First-principles data

Calculations on trigonal CaZn₂N₂ (calcium zinc nitride) (#164) with r2SCAN+rVV10 yield a unit-cell parameter a of 3.430 Å and a c lattice constant of 5.954 Å. Experiment gives it a = 3.464, c = 6.01 Å (powder X-ray diffraction).

Calculations on In6S7 (P21/m) with PBE+D3 yield a unit-cell parameter a of 9.105 Å, a b-axis length of 3.893 Å, a c lattice constant of 17.109 Å and an angle β between lattice vectors a and c of 101.69 °. As measured, it has a = 9.09, b = 3.887 Å (crystal structure determination, on the paper's own axes).

Calculations on alpha-Na2B4O7 (P-1) with optB88-vdW yield a unit-cell parameter a of 6.534 Å, a b-axis length of 8.590 Å, a c lattice constant of 10.475 Å, an α of 93.44 °, an angle β between lattice vectors a and c of 94.87 ° and an angle between the a and b axes of 90.65 °.

Calculations on Ag3VO4 (C2/c) with DFT (PBE) yield a unit-cell parameter a of 10.490 Å, a b-axis length of 5.135 Å, a c lattice constant of 10.192 Å and an angle β between lattice vectors a and c of 116.42 °. In the lab, it shows a = 10.176, b = 4.978, c = 10.214 Å (single crystal, 100 K, single-crystal X-ray diffraction, on the paper's own axes).

With HSEsol, we obtain for orthorhombic YbCl₂ (ytterbium chloride) (#61) a unit-cell parameter a of 6.640 Å, a b-axis length of 13.021 Å and a c lattice constant of 6.880 Å. In the lab, YbCl2 (Pbca) shows a = 6.7, b = 13.18, c = 6.96 Å (diffraction, on the paper's own axes).

With BEEF-vdW, we obtain for monoclinic EuK₂GeSe₅ (#14) a unit-cell parameter a of 12.052 Å, a b-axis length of 10.216 Å, a c lattice constant of 9.061 Å and an angle β between lattice vectors a and c of 90.52 °.

Calculations on trigonal Cs₃Bi₂Br₉ (cesium bismuth bromide) (#164) with optB88-vdW yield a unit-cell parameter a of 7.935 Å and a c lattice constant of 9.855 Å. When Cs3Bi2Br9 (P-3m1) is measured, a = 7.967, c = 9.842 Å (layered vacancy-ordered perovskite, 300 K, powder XRD).

With r2SCAN-L, we obtain for cubic USi₃ (uranium silicide) (#221) a unit-cell parameter a of 4.028 Å. As measured, it has a = 4.03 Å (diffraction).

Calculations on orthorhombic FeLaO₃ (#62) with r2SCAN+D3 yield a unit-cell parameter a of 5.557 Å, a b-axis length of 7.829 Å and a c lattice constant of 5.533 Å. Experimentally, it has a = 5.562, b = 7.852, c = 5.554 Å (powder XRD, on the paper's own axes).

Calculations on sphalerite ZnTe with r2SCANh yield a unit-cell parameter a of 6.116 Å. When it is measured, a = 6.1 Å (bulk).

With vdW-DF2, we obtain for α-CaF₂ a unit-cell parameter a of 5.543 Å. Measurements on it find a = 5.45 Å.

With DFT (PBE), we obtain for Ru2VGe (Fm-3m) a unit-cell parameter a of 6.027 Å.

Calculations on α-Ca with RPBE yield a unit-cell parameter a of 5.622 Å. In the lab, it shows a = 5.588 Å (ccp, 298 K, average of several determinations).

With RPBE, we obtain for orthorhombic Ba₂BiFeS₅ (barium bismuth iron sulfide) (#62) a unit-cell parameter a of 12.470 Å, a b-axis length of 9.007 Å and a c lattice constant of 9.318 Å. In experiments on it, a = 12.121, b = 8.913, c = 8.837 Å (293 K, diffraction, on the paper's own axes).

Calculations on K2NiF4-type ZrBa₂S₄ with optB86b-vdW yield a unit-cell parameter a of 4.947 Å and a c lattice constant of 15.711 Å. As measured, it has a = 4.854, c = 15.911 Å (single crystal, 100 K, single-crystal X-ray diffraction).

With r2SCAN meta-GGA, we obtain for orthorhombic perovskite GaNdO₃ a unit-cell parameter a of 5.527 Å, a b-axis length of 7.731 Å and a c lattice constant of 5.434 Å. Measurements on it find a = 5.495, b = 7.687, c = 5.418 Å (diffraction, on the paper's own axes).

Calculations on orthorhombic Ca₂CuO₃ (calcium copper oxide) (#71) with r2SCAN+D3 yield a unit-cell parameter a of 3.223 Å, a b-axis length of 3.760 Å and a c lattice constant of 12.101 Å. In experiments on Ca2CuO3 (Immm), a = 3.259, b = 3.779, c = 12.239 Å (diffraction, on the paper's own axes).

With DFT (PBE), we obtain for tetragonal Be₄B (beryllium boride) (#129) a unit-cell parameter a of 3.349 Å and a c lattice constant of 7.000 Å. Experimentally, Be4B (P4/nmm) has a = 3.369, c = 7.05 Å (diffraction).

Calculations on cubic Gd-Pd-Bi compound GdPdBi (#216) with vdW-DF3-opt2 yield a unit-cell parameter a of 6.718 Å. Experimentally, it has a = 6.691 Å (300 K, powder X-ray diffraction).

With r2SCAN meta-GGA, we obtain for tetragonal Ni₂YB₂C (#139) a unit-cell parameter a of 3.519 Å and a c lattice constant of 10.404 Å. Experiment gives it a = 3.52 Å (approximate).

Calculations on dolomite CaMgC₂O₆ with r2SCAN meta-GGA yield a unit-cell parameter a of 4.803 Å and a c lattice constant of 15.915 Å. Experiment gives it a = 4.808, c = 16.01 Å (dolomite, hexagonal axes).

Calculations on trigonal Ba₃NiTa₂O₉ (barium nickel tantalum oxide) (#164) with DFT-LDA yield a unit-cell parameter a of 5.657 Å and a c lattice constant of 6.965 Å. As measured, it has a = 5.755, c = 7.075 Å (1:2 ordered hexagonal perovskite).

Calculations on tetragonal EuPd₂Si₂ (europium palladium silicide) (#139) with DFT-LDA yield a unit-cell parameter a of 4.124 Å and a c lattice constant of 9.877 Å. In the lab, it shows a = 4.16 Å (50 K).

Calculations on stannite-type SnZnCu₂Se₄ with RPBE yield a unit-cell parameter a of 5.838 Å and a c lattice constant of 11.675 Å. Measurements on it find a = 5.688, c = 11.401 Å (powder XRD).

With revPBE, we obtain for YInO3 (P63cm) a unit-cell parameter a of 6.387 Å and a c lattice constant of 12.433 Å. As measured, it has a = 6.273, c = 12.256 Å (powder X-ray diffraction).

Calculations on orthorhombic Cd₂SiO₄ (#70) with rVV10 yield a unit-cell parameter a of 6.088 Å, a b-axis length of 9.950 Å and a c lattice constant of 12.019 Å. Experiment gives Cd2SiO4 (Fddd) a = 6.011 Å (single crystal, single-crystal X-ray diffraction, on the paper's own axes).

With DFT (PBEsol), we obtain for orthorhombic Ca-Bi compound CaBi₂ (#63) a unit-cell parameter a of 4.719 Å, a b-axis length of 16.823 Å and a c lattice constant of 4.508 Å. Experiment gives it a = 4.721, c = 4.619 Å (ZrSi2-type orthorhombic, 273 K, Cmcm setting, powder X-ray diffraction, on the paper's own axes).

Calculations on CaPtO3 (Cmcm) with DFT (PBEsol) yield a unit-cell parameter a of 3.140 Å, a b-axis length of 9.820 Å and a c lattice constant of 7.319 Å. In experiments on it, a = 3.126, b = 9.92, c = 7.351 Å (on the paper's own axes).

Calculations on tetragonal Pt-Hg compound PtHg₂ (#123) with rev-vdW-DF2 yield a unit-cell parameter a of 4.773 Å and a c lattice constant of 2.966 Å. When PtHg2 (P4/mmm) is measured, a = 4.675, c = 2.918 Å (PtHg2 type, tetragonal).

With DFT (PBE), we obtain for YCl3 (C2/m) a unit-cell parameter a of 6.988 Å, a b-axis length of 12.094 Å, a c lattice constant of 7.195 Å and an angle β between lattice vectors a and c of 108.30 °. In experiments on it, a = 6.92, b = 11.94, c = 6.44 Å (diffraction, on the paper's own axes).

With RPBE, we obtain for tetragonal LaAuSb₂ (lanthanum gold antimonide) (#129) a unit-cell parameter a of 4.518 Å and a c lattice constant of 10.724 Å. As measured, LaAuSb2 (P4/nmm) has a = 4.436, c = 10.432 Å (diffraction).

Calculations on TlSe-type InTlTe₂ with revPBE yield a unit-cell parameter a of 8.914 Å and a c lattice constant of 7.421 Å. When it is measured, a = 8.494, c = 7.181 Å (diffraction).